Simulation summary

Within r2SCAN+rVV10, Ba3MnAmS6 (barium manganese americium sulfide) (R-3c) is found to have an atomic volume of 25.8 Å^3/atom.
AsBa2Ge3Pt4 (P-4m2) was studied in r2SCAN, where its atomic volume equals 21.0 Å^3/atom.
Within r2SCAN, intermetallic PdPt2Ag (P4/mmm) is found to have an atomic volume of 15.6 Å^3/atom.
Within r2SCAN, intermetallic BaLaZn4 (P6/mmm) is found to have an atomic volume of 25.4 Å^3/atom.
Ce4ZrO10 (cerium zirconium oxide) (R-3m) was studied in r2SCAN, where its atomic volume equals 12.9 Å^3/atom.
Sn2GeS4 (Cm) was studied in r2SCAN+rVV10, where its atomic volume equals 26.8 Å^3/atom.
RbMnPuO6 (P312) was studied in r2SCAN+U, where its atomic volume equals 16.5 Å^3/atom.
As2FeInO8 (I-4m2) was studied in r2SCAN+U, where its atomic volume equals 11.4 Å^3/atom.
intermetallic Zr2CoZn3 (R-3m) was studied in r2SCAN, where its atomic volume equals 16.0 Å^3/atom.
Within r2SCAN+rVV10, RbCaHgBr5 (rubidium calcium mercury bromide) (C2/c) is found to have an atomic volume of 35.4 Å^3/atom.
Within r2SCAN+rVV10, Rb2LiAlBr6 (rubidium lithium aluminum bromide) (P-3m1) is found to have an atomic volume of 29.1 Å^3/atom.
BaCrCl4 (barium chromium chloride) (C2/m) was studied in r2SCAN+U+rVV10, where its atomic volume equals 28.7 Å^3/atom.
Within r2SCAN+rVV10, Sn3TeSe3 (P21/m) is found to have an atomic volume of 29.5 Å^3/atom.
Within r2SCAN, Ti2AuIn (P4/mmm) is found to have an atomic volume of 17.9 Å^3/atom.
intermetallic Fe2Co (P-1) was studied in r2SCAN, where its atomic volume equals 11.4 Å^3/atom.
Within r2SCAN, Rh3PdB2 (rhodium palladium boride) (C2/m) is found to have an atomic volume of 12.2 Å^3/atom.
Within r2SCAN+rVV10, C6H8Cl2N4 (C2/c) is found to have an atomic volume of 10.8 Å^3/atom.
Experiment gives C5H4N2O4Zn (P21/c) a volume of 10.23 Å³/atom (298 K, diffraction). C5H4N2O4Zn (P21/c) was studied in r2SCAN+rVV10, where its atomic volume equals 9.8 Å^3/atom.
Within r2SCAN, Y2Pt5Cu2Zn (P4/mbm) is found to have an atomic volume of 16.5 Å^3/atom.
Within r2SCAN, intermetallic MnPt5Sn (P4/mmm) is found to have an atomic volume of 16.8 Å^3/atom.
Within r2SCAN, intermetallic Tl8Pb (I4/mmm) is found to have an atomic volume of 30.3 Å^3/atom.
SrMg3Si3 (Cmcm) was studied in r2SCAN, where its atomic volume equals 22.0 Å^3/atom.
Experiment gives KEuP4O12 (P21/c) a volume of 13.45 Å³/atom (296 K, diffraction). KEuP4O12 (P21) was studied in r2SCAN, where its atomic volume equals 13.5 Å^3/atom.
Within r2SCAN+rVV10, Cs2SrZn2S4 (C2/m) is found to have an atomic volume of 27.4 Å^3/atom.